Simulation summary

NiCuAl4 in P3m1
functional: PBEsol+SOC
mean density of states in a window of roughly ±0.2 eV centred on EF: 0.345 states/eV per atom

In3Ga2P2Bi3 in R3m
functional: TASK
mean density of states in a window of roughly ±0.2 eV centred on EF: 0.095 states/eV per atom

Pd7Cu in I4/mmm
functional: SevenNet-l3i5 (machine-learned potential)
cell volume per atom: 15 Å³/atom

cesium uranyl bromide (Cs2UO2Br4) in C2/m
functional: r2SCAN meta-GGA
heat of formation: -2.4 eV per atom

Ni7Pd9 in I4/mmm
functional: HISS
remark: doubtful: it relaxed to a cell whose proportions differ from the given one's by over 8%
net magnetic moment μ: 0.2 μB per atom

La3YIn4 in P4/mmm, +4.5% uniaxial deformation along [100], cell otherwise fixed
functional: OFR2
mean density of states in a window of roughly ±0.2 eV centred on EF: 0.600 states/eV per atom

SrWO4 in P2/c
functional: DFT (PBEsol)
harmonic mean of the directional hole effective masses: 1.807 mₑ

NiWO4 in P2/c
functional: B1WC
calculated E_gap: 2.9 eV
measured: band gap = 2.97 eV (wolframite)

diiron silicide (Fe2Si) in P-3m1, ferromagnetic order
functional: PBEsol+SOC
net magnetic moment μ: 0.7 μB per atom

Sc4GaC2Pb in P-6m2
functional: DFT (PBEsol)
bulk modulus B0: 95 GPa

LuNiIn2 in Cmcm
functional: SevenNet-l3i5 (machine-learned potential)
remark: doubtful: it relaxed to a cell whose proportions differ from the given one's by over 8%
cell volume per atom: 20 Å³/atom

K2Li2HfS4 in C2/m, using the K2Li2HfSe4 cell parameters
functional: DFT (PBEsol)
elastic Debye temperature θD: 250.2 K

AgCuHgGeS4 in I-4, -3% uniaxial strain parallel to [100]
functional: HSE06 hybrid DFT
lattice parameter c: 11.14 Å
density: 5.526 g/cm^3
mean NN distance: 2.325 Å
shortest S nearest-neighbour distance: 2.232 Å
longest S–neighbour distance in the first coordination sphere: 2.575 Å
mean transverse strain ε_trans: 1.227 %

Y2Ni3TlGe4 in P-4m2
functional: DFT (PBEsol)
mean density of states in a window of roughly ±0.2 eV centred on EF: 0.346 states/eV per atom
elastic stiffness c11: 163.0 GPa
elastic stiffness c12: 69.83 GPa
elastic stiffness c13: 97.98 GPa
elastic stiffness c33: 159.7 GPa
elastic stiffness c44: -13.06 GPa

CaCdPH in P63mc, biaxially strained by +2% in the (0001) plane, cell otherwise fixed
functional: r2SCAN-L
conduction-band effective mass: 0.52 mₑ

Ru5Co3PtNi in P4mm
functional: MACE-MPA-0 (machine-learned potential)
bulk modulus B0: 268 GPa

indium antimonide (InSb) in Cmcm, (100) in-plane biaxial strain of +2%
functional: PET-OMat-S (machine-learned potential)
cell volume per atom: 31 Å³/atom
measured: unstrained InSb (F-43m): volume = 34.12 Å³/atom (diffraction)

Zn4PbGeO8 in C2/m
functional: HSE06 hybrid DFT
density: 6.951 g/cm^3
mean NN distance: 1.966 Å
unit-cell edge length a: 10.59 Å
unit cell dimension b: 5.993 Å
lattice parameter c: 6.202 Å
interaxial angle β in the conventional cell: 125.6 deg

SrAu2Ga2 in P4/nmm, under 2 GPa
functional: HSEsol+SOC
cell volume per atom: 20 Å³/atom

Y4SnPTe2 in P2/m, P2/m chemical order, 46% hetero-pairs
functional: HSE06 hybrid DFT
mean density of states in a window of roughly ±0.4 eV centred on EF: 0.266 states/eV per atom

Cd4Hf3SnO12 in P-1, -1.5% uniaxial strain along [001]
functional: r2SCAN meta-GGA
unit-cell edge length a: 5.515 Å
unit cell dimension b: 5.674 Å
lattice parameter c: 7.829 Å
density: 8.783 g/cm^3
mean NN distance: 2.107 Å
shortest O nearest-neighbour distance: 2.062 Å

ZrSnSi6C4Ge4 in Amm2
functional: PET-OMAD-S (machine-learned potential)
lowest zone-center optical phonon frequency (negative if imaginary): -44.65 cm-1

NiAg2CuIn2 in P3m1
functional: MACE-MPA-0 (machine-learned potential)
cell volume per atom: 17 Å³/atom

Co5AgCu in I4mm
functional: r2SCAN meta-GGA
cell volume per atom: 12 Å³/atom

Ni3Si4 in C2/m
functional: SevenNet-l3i5 (machine-learned potential)
cell volume per atom: 13 Å³/atom

Na2AuCoO4 in Pm, under 4 GPa
functional: LMBJ
max. atomic spin moment ms: 1.957 μ_B

Co2Pd2Cu3 in Imm2
functional: r2SCAN meta-GGA
net magnetic moment μ: 0.6 μB per atom

C2N2O6Se2 in C2/c
functional: r2SCAN+D3(BJ)
cell volume per atom: 14 Å³/atom

Ba2CoCuN in P4/mmm
functional: BEEF-vdW
cell volume per atom: 24 Å³/atom

Fe4Ni2AlGa in P-4m2
functional: r2SCAN meta-GGA
mean density of states in a window of roughly ±0.2 eV centred on EF: 0.464 states/eV per atom
degree of spin polarisation around EF: -15.15 %
max. atomic spin moment ms: 2.850 μ_B

β-PbO in Pbcm
functional: HSE06+D3
calculated E_gap: 3.1 eV
measured: band gap = 2.8 eV (massicot (β), approximate value)

BaCdSn2O6 in R32
functional: DFT (PBEsol)
conduction-band effective mass: 0.18 mₑ